{"formula": "ZrTaC2", "sg": "P4/mmm", "xc": "DFT (PBEsol)", "cell parameter a [Å]": 3.218, "c lattice constant [Å]": 4.525, "density [g cm⁻³]": 10.49, "average nearest-neighbor distance ⟨d_NN⟩ [Å]": 2.263}
{"formula": "Sc2YN3", "sg": "Immm", "case": "[100] axis strained uniaxially by +1%", "xc": "DFT (PBEsol)", "cell parameter a [Å]": 3.279, "unit cell dimension b [Å]": 4.616, "c lattice constant [Å]": 9.749, "density [g cm⁻³]": 4.971, "average nearest-neighbor distance ⟨d_NN⟩ [Å]": 2.259, "min. Sc–1NN distance [Å]": 2.235}
{"formula": "HZO", "sg": "Cmmm", "case": "(001) plane strained biaxially by +1.5%", "xc": "DFT (PBE)", "cell parameter a [Å]": 6.999, "unit cell dimension b [Å]": 7.015, "c lattice constant [Å]": 3.216, "density [g cm⁻³]": 7.018, "average nearest-neighbor distance ⟨d_NN⟩ [Å]": 2.108, "min. Hf–1NN distance [Å]": 2.102}
{"formula": "Sn2GaY2As", "sg": "Amm2", "case": "[100] axis strained uniaxially by -1.6%", "xc": "DFT (PBE)", "cell parameter a [Å]": 6.069, "unit cell dimension b [Å]": 4.433, "c lattice constant [Å]": 10.72, "density [g cm⁻³]": 6.448, "average nearest-neighbor distance ⟨d_NN⟩ [Å]": 2.968, "min. Y–1NN distance [Å]": 2.930}
{"formula": "MoTaS4", "sg": "P-6m2", "case": "(0001) plane strained biaxially by -3.6%", "xc": "PBE+D3(BJ)", "cell parameter a [Å]": 3.111, "c lattice constant [Å]": 12.12, "density [g cm⁻³]": 6.625, "average nearest-neighbor distance ⟨d_NN⟩ [Å]": 2.409, "min. Mo–1NN distance [Å]": 2.390, "longest Mo–neighbour distance in the first coordination sphere [Å]": 2.390}
{"formula": "IrRu3", "sg": "Imm2", "case": "(100) plane strained biaxially by +0.8%", "xc": "DFT (PBEsol)", "cell parameter a [Å]": 2.686, "unit cell dimension b [Å]": 8.608, "c lattice constant [Å]": 4.715, "density [g cm⁻³]": 15.09, "average nearest-neighbor distance ⟨d_NN⟩ [Å]": 2.654, "min. Ru–1NN distance [Å]": 2.652}
{"formula": "Ti2P", "sg": "P-62m", "xc": "DFT (PBEsol)", "cell parameter a [Å]": 6.556, "c lattice constant [Å]": 3.465, "density [g cm⁻³]": 4.894, "average nearest-neighbor distance ⟨d_NN⟩ [Å]": 2.499, "measured": "a = 6.715, c = 3.462 Å (Fe2P type); Ti2P (phase not stated): density = 4.67 g/cm³ (X-ray)"}
{"formula": "CrHf2N3", "sg": "P-3m1", "case": "(0001) plane strained biaxially by +3%", "xc": "DFT (PBE)", "cell parameter a [Å]": 3.259, "density [g cm⁻³]": 11.26, "average nearest-neighbor distance ⟨d_NN⟩ [Å]": 2.214, "longest Hf–neighbour distance in the first coordination sphere [Å]": 2.304, "ε_⊥ (normal to the (0001) plane) [%]": -2.733}
{"formula": "In5P3Sb2", "sg": "R3m", "xc": "DFT (r2SCAN)", "cell parameter a [Å]": 4.356, "c lattice constant [Å]": 53.59, "density [g cm⁻³]": 5.150, "average nearest-neighbor distance ⟨d_NN⟩ [Å]": 2.626}
{"formula": "IrWO6", "sg": "P4/mmm", "xc": "DFT (PBE)", "cell parameter a [Å]": 5.366, "c lattice constant [Å]": 3.790, "density [g cm⁻³]": 7.183, "average nearest-neighbor distance ⟨d_NN⟩ [Å]": 1.895, "min. Ir–1NN distance [Å]": 1.895, "longest Ir–neighbour distance in the first coordination sphere [Å]": 1.896}
{"formula": "BiLi2SbO6", "sg": "R3", "case": "(0001) plane strained biaxially by +1.6%", "xc": "DFT (PBEsol)", "cell parameter a [Å]": 5.438, "c lattice constant [Å]": 14.32, "density [g cm⁻³]": 5.987, "average nearest-neighbor distance ⟨d_NN⟩ [Å]": 2.047, "min. O–1NN distance [Å]": 2.001, "longest O–neighbour distance in the first coordination sphere [Å]": 2.392}
{"formula": "GeSi6C7", "sg": "I-4m2", "xc": "DFT (PBE)", "cell parameter a [Å]": 3.119, "c lattice constant [Å]": 30.86, "density [g cm⁻³]": 3.598, "average nearest-neighbor distance ⟨d_NN⟩ [Å]": 1.904, "min. Ge–1NN distance [Å]": 1.966, "longest Ge–neighbour distance in the first coordination sphere [Å]": 1.966}
{"formula": "NbTi4N5", "sg": "C2/m", "case": "[100] axis strained uniaxially by -1%", "xc": "DFT (PBE)", "cell parameter a [Å]": 9.963, "unit cell dimension b [Å]": 3.037, "c lattice constant [Å]": 7.433, "density [g cm⁻³]": 6.005, "average nearest-neighbor distance ⟨d_NN⟩ [Å]": 2.110, "min. Nb–1NN distance [Å]": 2.178}
{"formula": "MgHg3", "sg": "Pm-3m", "xc": "DFT (r2SCAN)", "cell parameter a [Å]": 4.478, "density [g cm⁻³]": 11.58, "average nearest-neighbor distance ⟨d_NN⟩ [Å]": 3.167}
{"formula": "TlCo3N", "sg": "Pm-3m", "case": "moments aligned ferromagnetically", "xc": "DFT (PBE)", "cell parameter a [Å]": 3.880, "density [g cm⁻³]": 11.23, "average nearest-neighbor distance ⟨d_NN⟩ [Å]": 2.101}
{"formula": "Zn17La2", "sg": "R-3m", "case": "[1-100] axis strained uniaxially by +1.5%", "xc": "DFT (PBE)", "cell parameter a [Å]": 9.225, "c lattice constant [Å]": 13.30, "density [g cm⁻³]": 7.127, "average nearest-neighbor distance ⟨d_NN⟩ [Å]": 2.669, "min. La–1NN distance [Å]": 3.173, "longest La–neighbour distance in the first coordination sphere [Å]": 3.513, "measured": "unstrained Zn17La2 (R-3m): a = 9.132, c = 13.334 Å (diffraction)"}